{"compound": "orthorhombic palladium disulfide", "method": "rVV10", "length of lattice vector a [Å]": 5.590, "b lattice parameter [Å]": 5.664, "ρ_calc [g/cm3]": 4.763, "⟨dNN⟩ [Å]": 2.203, "lab value": "a = 5.46, b = 5.541, c = 7.531 Å (diffraction, on the paper's own axes), density = 4.75 g/cm³"}
{"compound": "PbCd2SSe2", "space_group": "P-3m1", "method": "PBE", "length of lattice vector a [Å]": 4.105, "c-axis lattice parameter [Å]": 10.10, "ρ_calc [g/cm3]": 7.006, "⟨dNN⟩ [Å]": 2.869}
{"compound": "AlCrCSi", "space_group": "R3m", "system": "at 6 GPa", "method": "PBE", "length of lattice vector a [Å]": 2.884, "ρ_calc [g/cm3]": 4.449, "⟨dNN⟩ [Å]": 2.123, "average Al-site bond length (3 nearest neighbors) [Å]": 2.004}
{"compound": "Hf2TiS3Se3", "system": "sheet", "method": "PBE", "length of lattice vector a [Å]": 6.299, "⟨dNN⟩ [Å]": 2.522, "thickness between the outermost atoms [Å]": 2.992, "shortest Ti–neighbor distance in the first coordination shell [Å]": 2.474, "maximum distance from Ti to its first-shell neighbors [Å]": 2.584}
{"compound": "ordered Mg0.5Zn0.5O", "space_group": "Cm", "method": "LDA", "length of lattice vector a [Å]": 11.54, "b lattice parameter [Å]": 3.222, "c-axis lattice parameter [Å]": 5.528, "ρ_calc [g/cm3]": 4.455, "⟨dNN⟩ [Å]": 1.939, "lattice parameter β (conventional cell) [°]": 118.0}
{"compound": "ordered Sn0.75Si0.25", "space_group": "P-4m2", "method": "PBEsol", "length of lattice vector a [Å]": 4.419, "c-axis lattice parameter [Å]": 6.288, "ρ_calc [g/cm3]": 5.195, "⟨dNN⟩ [Å]": 2.676}
{"compound": "AlB7N8", "space_group": "P-6m2", "system": "at 3 GPa", "method": "PBE+D3(BJ)", "length of lattice vector a [Å]": 2.602, "c-axis lattice parameter [Å]": 24.98, "ρ_calc [g/cm3]": 2.434, "⟨dNN⟩ [Å]": 1.502, "shortest N–neighbor distance in the first coordination shell [Å]": 1.502, "maximum distance from N to its first-shell neighbors [Å]": 1.502}
{"compound": "Mo2Ga5", "space_group": "P4/mbm", "method": "PBE", "length of lattice vector a [Å]": 9.132, "c-axis lattice parameter [Å]": 2.738, "ρ_calc [g/cm3]": 7.864, "⟨dNN⟩ [Å]": 2.701, "shortest Mo–neighbor distance in the first coordination shell [Å]": 2.691, "maximum distance from Mo to its first-shell neighbors [Å]": 2.794}
{"compound": "SnZnO2", "space_group": "P4mm", "system": "at 2 GPa", "method": "PBE+D3(BJ)", "length of lattice vector a [Å]": 3.850, "c-axis lattice parameter [Å]": 4.184, "ρ_calc [g/cm3]": 5.785, "⟨dNN⟩ [Å]": 2.063, "shortest Sn–neighbor distance in the first coordination shell [Å]": 2.217, "maximum distance from Sn to its first-shell neighbors [Å]": 2.217}
{"compound": "YNiGa", "space_group": "Pnma", "method": "PBE", "length of lattice vector a [Å]": 6.899, "b lattice parameter [Å]": 4.305, "c-axis lattice parameter [Å]": 7.303}
{"compound": "ordered PbS0.5Se0.5", "system": "2D sheet, +1% uniaxial strain along a shortest lattice vector", "method": "PBEsol", "length of lattice vector a [Å]": 4.294, "b lattice parameter [Å]": 4.229, "⟨dNN⟩ [Å]": 2.722, "thickness between the outermost atoms [Å]": 2.775, "shortest Se–neighbor distance in the first coordination shell [Å]": 2.775, "maximum distance from Se to its first-shell neighbors [Å]": 3.022}
{"compound": "Ti3VSi4", "space_group": "Pmmm", "method": "PBEsol", "length of lattice vector a [Å]": 3.503, "b lattice parameter [Å]": 4.179, "c-axis lattice parameter [Å]": 7.522, "ρ_calc [g/cm3]": 4.628, "⟨dNN⟩ [Å]": 2.557}
{"compound": "Er2GeFe2S7", "space_group": "P-42_1m", "method": "PBE", "length of lattice vector a [Å]": 9.259, "c-axis lattice parameter [Å]": 6.076}
{"compound": "ordered Hf0.5Zr0.5O2", "space_group": "R-3m", "method": "PBE", "length of lattice vector a [Å]": 3.603, "c-axis lattice parameter [Å]": 17.65, "ρ_calc [g/cm3]": 8.377, "⟨dNN⟩ [Å]": 2.201, "d_min(Zr–any atom) [Å]": 2.210}
{"compound": "Cd4SSe2Te", "space_group": "Pm", "system": "+0.75% uniaxial strain along [010]", "method": "PBE", "length of lattice vector a [Å]": 7.191, "b lattice parameter [Å]": 4.447, "c-axis lattice parameter [Å]": 7.612, "ρ_calc [g/cm3]": 5.234, "⟨dNN⟩ [Å]": 2.650, "shortest Te–neighbor distance in the first coordination shell [Å]": 2.804}
{"compound": "HfPtSi", "space_group": "Pnma", "method": "PBEsol", "length of lattice vector a [Å]": 6.539, "b lattice parameter [Å]": 3.872, "c-axis lattice parameter [Å]": 7.511, "ρ_calc [g/cm3]": 14.03, "⟨dNN⟩ [Å]": 2.553, "shortest Si–neighbor distance in the first coordination shell [Å]": 2.467, "lab value": "a = 6.544, b = 3.88, c = 7.5 Å (X-ray diffraction, on the paper's own axes)"}
{"compound": "ZnSiN2", "space_group": "P3m1", "system": "-0.5% uniaxial strain along [0001]", "method": "PBEsol", "length of lattice vector a [Å]": 3.047, "c-axis lattice parameter [Å]": 5.184, "ρ_calc [g/cm3]": 4.840, "⟨dNN⟩ [Å]": 1.779, "shortest Si–neighbor distance in the first coordination shell [Å]": 1.653, "maximum distance from Si to its first-shell neighbors [Å]": 1.653}
{"compound": "AsF5 (arsenic(V) fluoride)", "space_group": "I4/m", "method": "rev-vdW-DF2", "remark": "doubtful", "length of lattice vector a [Å]": 6.444, "⟨dNN⟩ [Å]": 1.775, "shortest F–neighbor distance in the first coordination shell [Å]": 1.743}
{"compound": "Zr3CN2", "space_group": "Immm", "method": "r2SCAN", "length of lattice vector a [Å]": 3.275, "b lattice parameter [Å]": 4.622, "c-axis lattice parameter [Å]": 9.842, "ρ_calc [g/cm3]": 6.994, "⟨dNN⟩ [Å]": 2.305, "shortest N–neighbor distance in the first coordination shell [Å]": 2.310}
{"compound": "KLiTaNbO6", "space_group": "R3", "method": "PBEsol", "length of lattice vector a [Å]": 5.557, "c-axis lattice parameter [Å]": 13.94, "ρ_calc [g/cm3]": 5.556, "⟨dNN⟩ [Å]": 1.993}
{"compound": "β-Sn", "space_group": "I41/amd", "system": "at 2 GPa", "method": "PBEsol", "length of lattice vector a [Å]": 5.750, "c-axis lattice parameter [Å]": 3.134, "ρ_calc [g/cm3]": 7.608, "⟨dNN⟩ [Å]": 2.980, "shortest Sn–neighbor distance in the first coordination shell [Å]": 2.980, "maximum distance from Sn to its first-shell neighbors [Å]": 3.134, "lab value": "Sn (white tin (tetragonal), I41/amd) at ambient pressure: density = 7.31 g/cm³; Sn (white tin, tetragonal, I41/amd) at ambient pressure: a = 5.832, c = 3.181 Å"}
{"compound": "In4Sb3I3", "space_group": "P2/m", "system": "-2.25% biaxial strain in the (001) plane", "method": "PBEsol", "length of lattice vector a [Å]": 7.124, "b lattice parameter [Å]": 4.531, "c-axis lattice parameter [Å]": 9.934, "ρ_calc [g/cm3]": 6.242, "⟨dNN⟩ [Å]": 2.909, "shortest I–neighbor distance in the first coordination shell [Å]": 2.891}
{"compound": "Ag3PO4 (trisilver phosphate)", "space_group": "C2/c", "system": "+2% biaxial strain in the (010) plane", "method": "PBE", "length of lattice vector a [Å]": 10.47, "b lattice parameter [Å]": 4.867, "c-axis lattice parameter [Å]": 10.28, "ρ_calc [g/cm3]": 5.932, "⟨dNN⟩ [Å]": 1.832, "shortest P–neighbor distance in the first coordination shell [Å]": 1.566, "lab value": "unstrained Ag3PO4 (cubic, P-43n): density = 6.37 g/cm³ (298 K)"}
{"compound": "Mg2SnSiN4", "space_group": "C2", "system": "at 8 GPa", "method": "r2SCAN", "length of lattice vector a [Å]": 9.913, "b lattice parameter [Å]": 4.636, "c-axis lattice parameter [Å]": 9.129, "ρ_calc [g/cm3]": 4.497, "⟨dNN⟩ [Å]": 1.867, "shortest Mg–neighbor distance in the first coordination shell [Å]": 2.021}
{"compound": "ScRuFe2O6", "space_group": "R3", "method": "PBE", "length of lattice vector a [Å]": 5.120, "c-axis lattice parameter [Å]": 14.29, "ρ_calc [g/cm3]": 5.433, "⟨dNN⟩ [Å]": 1.973}
{"compound": "cubic perovskite potassium cadmium trifluoride", "method": "r2SCAN", "length of lattice vector a [Å]": 4.386, "ρ_calc [g/cm3]": 4.104, "⟨dNN⟩ [Å]": 2.374}
{"compound": "Y3CF5", "space_group": "P-62m", "system": "at 4 GPa", "method": "r2SCAN", "length of lattice vector a [Å]": 6.437, "c-axis lattice parameter [Å]": 3.433, "ρ_calc [g/cm3]": 5.037, "⟨dNN⟩ [Å]": 2.271, "shortest Y–neighbor distance in the first coordination shell [Å]": 2.222, "maximum distance from Y to its first-shell neighbors [Å]": 2.267}
{"compound": "chalcopyrite CuGaSe2", "space_group": "I-42d", "system": "+0.75% biaxial strain in the (001) plane", "method": "LDA", "length of lattice vector a [Å]": 5.565, "c-axis lattice parameter [Å]": 10.89, "ρ_calc [g/cm3]": 5.732, "⟨dNN⟩ [Å]": 2.378, "shortest Se–neighbor distance in the first coordination shell [Å]": 2.363, "maximum distance from Se to its first-shell neighbors [Å]": 2.424, "lab value": "unstrained CuGaSe2 (I-42d): a = 5.618 Å; unstrained CuGaSe2 (chalcopyrite, I-42d): density = 5.56 g/cm³"}
{"compound": "TaWSe4", "space_group": "P-6m2", "system": "+1.5% biaxial strain in the (0001) plane", "method": "rev-vdW-DF2", "length of lattice vector a [Å]": 3.426, "c-axis lattice parameter [Å]": 12.90, "ρ_calc [g/cm3]": 8.618, "⟨dNN⟩ [Å]": 2.586, "shortest Se–neighbor distance in the first coordination shell [Å]": 2.571, "maximum distance from Se to its first-shell neighbors [Å]": 2.601, "lab value": "unstrained W0.50Ta0.50Se2 (alloy, CdCl2 type, R-3m): density = 8.999 g/cm³ (powder, X-ray density)"}
{"compound": "Li4YNbN4", "space_group": "P2/m", "method": "PBEsol", "length of lattice vector a [Å]": 5.405, "b lattice parameter [Å]": 3.253, "c-axis lattice parameter [Å]": 5.747, "ρ_calc [g/cm3]": 4.365, "⟨dNN⟩ [Å]": 2.040, "lattice parameter β (conventional cell) [°]": 90.22}
{"compound": "SmMn6Sn4Ge2", "space_group": "P6/mmm", "method": "PBE", "length of lattice vector a [Å]": 5.364, "c-axis lattice parameter [Å]": 8.751}
{"compound": "VFeO2F2", "space_group": "Pmc2_1", "method": "PBE+U", "length of lattice vector a [Å]": 3.119, "b lattice parameter [Å]": 6.664, "c-axis lattice parameter [Å]": 6.631}